Calculated properties

Compound  Symmetry  Case  expt.  Method  Remark  Result
Zr2Ni  I4/mcm  -  a = 6.49, c = 5.252 Å, density 7.234 g/cm³ (single crystal, 293 K)  DFT-LDA  -  a 6.368 Å; lattice constant c 5.092 Å; density ρ 7.757 g/cm3; mean nearest-neighbour distance 2.650 Å; distance from zirconium to the closest atom in its first coordination shell 2.703 Å; longest Zr bond length in the first coordination shell 3.372 Å
AuCuSn2  #156  +1% axial strain in the [0001] direction  -  DFT-LDA  -  N(E) within ~0.4 eV of EF 0.321 states/eV per atom; uniaxial stress (+ tensile, − compressive) 1.553 GPa
In2GaAlO6  #146  -0.75% axial strain in the [1-100] direction  -  GGA-PBEsol  -  a 5.184 Å; lattice constant c 13.62 Å; density ρ 6.604 g/cm3; mean nearest-neighbour distance 1.954 Å; distance from gallium to the closest atom in its first coordination shell 1.941 Å; longest Ga bond length in the first coordination shell 2.103 Å
La2Pd3IrSi4  P4mm  on the lattice of La2Pd3IrGe4  -  r²SCAN  -  N(E) within ~0.2 eV of EF 0.516 states/eV per atom
RuCo5O8  #8  -  -  PBE+U  -  V/N 10.9 Å³ per atom
Mo2Se3Te  P3m1  -1% uniaxial strain along [11-20]  -  PBE+D3(BJ)  -  hole effective mass (harmonic mean over directions) 1.230 m_0; E(ε) − E(0) 1.144 meV atom⁻¹; uniaxial stress (+ tensile, − compressive) -1.698 GPa
rock-salt TiN  Fm-3m  +5.4% shear strain between [110] and [001]  -  MEAM (force field)  without LO-TO splitting  top zone-centre optical mode 481 cm-1
Sc3AlN4  #215  -  -  GGA-PBEsol  -  lowest zone-centre optic mode frequency (negative when imaginary) 221.3 cm-1
NiSe  -  2D sheet, biaxial in-plane strain ε = +2%  -  PBE+SOC  -  N(E) within ~0.2 eV of EF 1.181 states/eV per atom
half-Heusler HfNiSi  -  -  -  GGA-PBEsol  -  stiffness matrix element C44 94.76 GPa; Voigt-Reuss-Hill Poisson ratio ν_VRH 0.262; vL (polycrystal) 5.598 km s⁻¹; polycrystalline transverse sound velocity 3.179 km s⁻¹; Debye characteristic temperature from elastic data 421.1 K
Ti4V3MoN4  #25  (010) plane strained biaxially by +1.5%  -  PET-MAD-S 1.6 (machine-learned potential)  -  E(ε) − E(0) 7.546 meV atom⁻¹; average in-plane stress (tensile positive) 6.545 GPa
NaSi  C2/c  +1.6% biaxial strain in the (001) plane  -  GGA-PBEsol  -  hole effective mass (harmonic mean over directions) 0.711 m_0; E(ε) − E(0) 0.336 meV atom⁻¹; average in-plane stress (tensile positive) 0.358 GPa
MgZrTa2O8  #8  in the unit cell of CdZrTa2O8  -  HSE06@PBE  -  computed bandgap 5.37 eV
AuCuIn2Sn6  #5  -  -  r²SCAN  doubtful: it includes the strain energy of another functional's geometry  formation energy 0.03 eV per atom
CdMn5Se6  #12  -  -  GGA-PBE  not the ground state; doubtful  formation energy -0.31 eV per atom
Mo5B2Si  #140  (001) plane strained biaxially by -1.2%  -  MACE-MPA-0 (machine-learned potential)  -  E(ε) − E(0) 6.118 meV atom⁻¹; average in-plane stress (tensile positive) -6.618 GPa
MgCdW2O8  #3  under uniaxial strain of +3.6% in the [001] direction, other dimensions fixed  -  GGA-PBEsol  -  effective mass of electrons 2.49 m_0
1T-HfSe2  -  -1% axial strain in the [11-20] direction  -  DFT-LDA  -  V/N 23.1 Å³ per atom
TiSiC2  P3m1  +1.5% biaxial strain in the (0001) plane  -  PBE+D2  -  effective mass of electrons 0.29 m_0
Mn2SeTe  P-6m2  -  -  PET-OMat-S (machine-learned potential)  without LO-TO splitting  top zone-centre optical mode 161 cm-1
Ga2SSe2  #156  under an applied pressure of 3 GPa  -  DFT-LDA  -  computed bandgap 0.00 eV
MnVS4  Cmmm  -  -  DFT-LDA  -  total magnetic moment per atom 0.22 μB per atom
MgZn4O5  #160  -  -  GGA-PBE  -  effective mass of electrons 0.17 m_0
MgZnSSe  #156  +3% biaxial strain in (0001), no Poisson relaxation  -  GGA-PBE  -  E(ε) − E(0) 14.60 meV atom⁻¹; average in-plane stress (tensile positive) 3.238 GPa
Chevrel-type LuMo6S8  -  -  -  DFT-LDA  doubtful  N(E) within ~0.4 eV of EF 0.272 states/eV per atom
KLaZr2O6  #121  -  -  DFT-LDA  -  computed bandgap 3.81 eV
hcp Ir  #194  -  Ir (Fm-3m): volume 14.15 Å³/atom (diffraction)  GGA-PBE  -  V/N 14.6 Å³ per atom
ilmenite-type ZnSiO3  -  -  -  PBE0  -  computed bandgap 6.28 eV
CsLaV2O7  #123  -  -  PBE+U  -  V/N 14.3 Å³ per atom
HfS3  -  2D sheet  -  GGA-PBEsol  -  average in-plane Young's modulus of the sheet 98.34 N/m
AlSb  #119  -  -  r2SCAN+D3(BJ)  -  N(E) within ~0.2 eV of EF 0.360 states/eV per atom; ⟨vF⟩ 12.07 10⁵ m/s
GeSi2N4  #6  (100) plane strained biaxially by +1%  -  GGA-PBEsol  -  a 7.739 Å; b-axis length 3.007 Å; lattice constant c 7.872 Å; density ρ 3.872 g/cm3; mean nearest-neighbour distance 1.760 Å; distance from silicon to the closest atom in its first coordination shell 1.727 Å